Computed values

CdHgZn₃Se₅ (cadmium mercury zinc selenide) (space group #8) was studied in mTASK, where its onset of strong absorption (10 per μm) equals 3.333 eV, its reflectance at 589 nm equals 19.65 %, its refractive index at 589 nm equals 2.570, its refractive index at 193 nm equals 2.620 and its extinction coefficient at 193 nm equals 0.949.

The (112̄0) surface plane of MgV₄GaC₂ (magnesium vanadium gallium carbide) (space group #187) (4.4 Å thick film) was studied in PET-OMAD-S (machine-learned potential), where its surface energy equals 2.6 J/m2.

When La2O3 (Ia-3) is measured, the volume is 18.62 Å³/atom (diffraction). Within MACE-MPA-0 (machine-learned potential), La2O3 (space group R-3c) is found to have a volume of 18 Å³/atom.

SrPtIn intermetallic (space group #62) was studied in HSE06 hybrid DFT, where its density of states within about 0.4 eV of the Fermi level equals 0.416 states/eV per atom.

Within r2SCAN meta-GGA, a (100) slab of YPd₂Ga intermetallic (~7 Å thick, outermost Ga replaced by Al) is found to have a work function of 4.3 eV.

A 2D slab of InSbO₃ (space group #148) (3-layer stack) was studied in r2SCAN meta-GGA, where its mean electron mass equals 1.91 m_e.

Within MS-B86bl, the Zr_Ta defect in ScTaFe₄ intermetallic (space group #216) (site fraction 1/4) (remark: doubtful: it includes the strain energy of another functional's geometry) is found to have a substitution energy of -0.4 eV.

The Li_Zn defect (next to 4 Se) in ZnHgSeTe (space group #115) (site fraction 1/8) was studied in HSE06 hybrid DFT, where its calculated widest gap near the Fermi level equals 0.863 eV and its calculated gap between filled and empty levels equals 0.000 eV.